{"compound": "BaRhBiO6", "space_group": "P312", "system": "neutral rhodium interstitial, 27-site supercell, all Δμ = 0 relative to the elemental phases", "method": "r²SCAN", "formation energy [eV]": -2.89}
{"compound": "Rh2AsSb", "space_group": "P21/c", "system": "(001) surface, 8.7 Å film", "method": "HSE06", "theoretical bandgap [eV]": 0.00}
{"compound": "MgScSe2", "space_group": "P-3m1", "system": "selenium-site chlorine (next to 3 Mg and 3 Sc), site fraction 1/18", "method": "HSE06", "DOS within ~0.4 eV of EF [states/eV per atom]": 0.306}
{"compound": "MoRu4Co(11-20)", "space_group": "P-6m2", "system": "8.1 Å thick layer", "method": "r²SCAN", "surface energy [J m-2]": 2.93}
{"compound": "Fe2Co3", "space_group": "I4/mmm", "system": "neutral Fe-on-Co antisite (8-fold site), 25-atom cell", "method": "PBEsol+DMFT", "maximum long-time d-shell magnetic moment in the paramagnetic phase [μ_B]": 2.236, "largest instantaneous d-shell magnetic moment [μ_B]": 2.575}
{"compound": "Ca2Cu3Ga", "space_group": "P63/mmc", "system": "neutral calcium antisite on the gallium site, 36-site supercell, all Δμ = 0 relative to the elemental phases", "method": "MACE-MPA-0 (machine-learned potential)", "formation energy [eV]": 2.24}
{"compound": "potassium nitrite(0 0 1)", "space_group": "P21/c", "system": "10.1 Å thick layer", "method": "HSE12s", "theoretical direct band gap [eV]": 4.987}
{"compound": "B11 TiAu", "space_group": "P4/nmm", "system": "Zn substituting for Ti, 1 in 16", "method": "SG4", "DOS within ~0.4 eV of EF [states/eV per atom]": 0.691}
{"compound": "Mg2Ru2P", "space_group": "C2/m", "system": "neutral hydrogen interstitial defect, 30-atom simulation cell", "method": "HSE12s", "DOS within ~0.4 eV of EF [states/eV per atom]": 0.266}
{"compound": "LaAuGe", "space_group": "P63/mmc", "method": "r2SCAN+SOC", "DOS within ~0.4 eV of EF [states/eV per atom]": 0.429}
{"compound": "perovskite calcium titanate", "space_group": "Pnma", "system": "calcium-site indium, site fraction 1/8", "method": "HSE06", "theoretical widest band gap in the vicinity of the Fermi level [eV]": 4.056, "theoretical gap between the highest occupied and lowest unoccupied levels [eV]": 0.000, "expt.": "undoped CaTiO3 (Pnma): band gap 3.2 eV (powder, 295 K, UV-vis absorption)"}
{"compound": "YHOSe", "space_group": "P21/m", "method": "SevenNet-l3i5+D3(BJ) (machine-learned potential)", "bulk modulus [GPa]": 56}